cubic ordered Si0.5Sn0.5 [Fm-3m], -0.75% biaxial strain in the (001) plane
functional: GFN1-xTB (tight binding)
strain-induced change in total energy: 2.043 meV per atom
⟨σ∥⟩ (tension positive): -2.326 GPa

tetragonal RhCuAl2 [P4mm], +1% biaxial strain in the (001) plane
functional: PBE
remark: doubtful
⟨σ∥⟩ (tension positive): 2.104 GPa

cubic MgInGe [F-43m]
functional: revPBE
DOS near EF (about ±0.2 eV): 0.607 states/eV per atom
average electron speed at the Fermi level: 8.031 10⁵ m/s

orthorhombic MgNiZn [Imma], at 6 GPa
functional: PBEsol
DOS near EF (about ±0.2 eV): 0.420 states/eV per atom

rhombohedral Be3ZnS2Se2 [R3m]
functional: PBEsol
CBM effective mass: 0.37 m₀

tetragonal KNaMgF4 [I4mm], -3.6% biaxial strain in the (001) plane, other dimensions held
functional: mBJ
calculated minimum direct band gap: 11.11 eV

tetragonal YIn2AlN4 [I4/mmm], at 2 GPa
functional: PBE
lattice parameter a: 4.709 Å
c: 8.925 Å
ρ: 6.738 g/cm^3
mean nearest-neighbour (NN) spacing: 2.157 Å
shortest Y–X distance (X in the first shell): 2.355 Å
largest Y–ligand distance in the first coordination shell: 2.471 Å

Li2Pt [P63/mmc]
functional: r2SCAN
DOS near EF (about ±0.2 eV): 0.117 states/eV per atom

rhombohedral Sr2NCl [R-3m], -3% biaxial strain in the (0001) plane
functional: PBE
remark: without LO-TO splitting
highest Γ-point phonon frequency: 405 cm^-1

NaCl-type CuO, at 8 GPa
functional: r2SCAN
mean atomic volume: 8.9 A^3/atom
observed: CuO (C2/c) at ambient pressure: volume 9.85 Å³/atom (diffraction)

trigonal V3W4N7 [P3m1], +0.8% uniaxial strain along [0001]
functional: r2SCAN
lattice parameter a: 2.809 Å
c: 19.56 Å
ρ: 12.25 g/cm^3
mean nearest-neighbour (NN) spacing: 2.125 Å
shortest V–X distance (X in the first shell): 2.077 Å
largest V–ligand distance in the first coordination shell: 2.123 Å

trigonal ordered Cd0.25Mg0.75O [P3m1], +3.6% shear strain between [0001] and [11-20]
functional: PBEsol+D3
calculated minimum direct band gap: 1.090 eV